Calculated properties

Task: estimate the GGA-PBE result for HfWCo2 (space group P4/mmm, tetragonal).
Answer: DOS within ~0.2 eV of E_F 0.946 states/eV per atom and ⟨v_F⟩ 3.022 10⁵ m/s

Q: What does rVV10 give for WMo3Se5Te3 (space group P3m1)?
A: The lattice parameter a is 3.444 Å, the unit-cell parameter c is 27.10 Å, the calculated density is 7.453 g/cm³ and the mean nearest-neighbor separation is 2.639 Å.

Q: What does GGA-PBEsol give for AuPd3In4 (space group P3m1, trigonal)?
A: The ΔH_f is -0.18 eV atom⁻¹.

Q: What does GGA-PBEsol give for ordered In0.5Al1.5O3 (space group R3, rhombohedral)?
A: The reciprocal of the direction-averaged inverse hole effective mass is 2.101 m₀.

Q: What does PET-OMAD-S (machine-learned potential) give for In2AlPSb2 (space group Cm) (-0.8% biaxial strain in the (001) plane)?
A: The volume per atom is 28.9 Å^3/atom.

Q: What does HSE give for Hg4SSeTe2 (space group P-42m, tetragonal)?
A: The computed band gap is 0.00 eV.

Task: estimate the WC result for CaCoO2 (space group P4/mmm, tetragonal).
Answer: magnetic moment 0.50 μ_B/atom

Q: What does DFT-LDA give for ZnSc2O4 (space group Fd-3m, cubic)?
A: The effective mass of electrons is 0.42 m₀.

Task: estimate the PET-MAD-S 1.6 (machine-learned potential) result for Sn2HfTiO6 (space group Amm2, orthorhombic).
Answer: volume per atom 13.6 Å^3/atom

Task: estimate the GGA-PBEsol result for a sheet of Hf2TaS2Se4.
Answer: lattice parameter a 3.563 Å, unit-cell edge length b 18.53 Å, mean nearest-neighbor separation 2.557 Å, height difference Δz between the highest and lowest atoms 3.262 Å, shortest Ta–neighbor distance in the first coordination shell 2.461 Å and longest Ta bond length in the first coordination shell 2.604 Å

Q: What does GGA-PBEsol give for Ti4Al2CN (space group P-3m1, trigonal) (-0.5% [1-100] uniaxial strain)?
A: The DOS within ~0.2 eV of E_F is 0.450 states/eV per atom, the energy relative to the unstrained structure is 0.304 meV atom⁻¹ and the applied uniaxial stress (σ > 0 for tension) is -1.402 GPa.

Task: estimate the PET-OMat-S (machine-learned potential) result for ordered Ga0.75Al0.25Sb (space group R3m, rhombohedral).
Answer: volume per atom 30.1 Å^3/atom

Task: estimate the GGA-PBEsol result for Ba2BiTaO6 (space group R-3) (-1% uniaxial strain along [0001]).
Answer: effective mass of electrons 0.48 m₀

Task: estimate the GW (G0W0 from PBE) result for yttrium orthotantalate (YTaO4) (space group P-4m2, tetragonal) (at 10 GPa).
Answer: computed minimum vertical band gap 4.197 eV
As measured, YTaO4 (C2/c) at ambient pressure has a band gap of 5.0 eV (transmittance).

Q: What does MACE-MPA-0 (machine-learned potential) give for Mg2BiCl (space group R3m) (remark: without LO-TO splitting)?
A: The highest-frequency Γ mode without LO–TO splitting is 249 cm⁻¹.

Task: estimate the GGA-PBEsol result for rhombohedral LaAlO3 (space group R-3c) (+2% biaxial strain in the (11-20) plane).
Answer: lattice parameter a 5.416 Å, unit-cell parameter c 13.31 Å, calculated density 6.414 g/cm³, mean nearest-neighbor separation 2.029 Å, shortest Al–neighbor distance in the first coordination shell 1.905 Å and longest Al bond length in the first coordination shell 1.928 Å
When unstrained LaAlO3 (perovskite, R-3c) is measured, the density is 6.532 g/cm³ (from unit-cell volume). When unstrained LaAlO3 (rhombohedral perovskite, R-3c) is measured, a = 3.791 Å (pseudocubic cell).